Computed values

GeS₂ (Ibam)
functional: r²SCAN+D3(BJ)
volume: 25.8 Å³ per atom
expt.: GeS2 (I-42d): volume = 22.88 Å³/atom (diffraction)

Na2Ag2TeSe (P4/nmm), 2 + 2 superlattice
functional: HSE06
calculated band gap: 1.01 eV

GaS, sheet, parallel-stacked bilayer, S on top of Ga
functional: rev-vdW-DF2
electron affinity: 4.08 eV

TaZrSi₂ (Pmn2₁)
functional: PBE
energy of formation: -0.68 eV per atom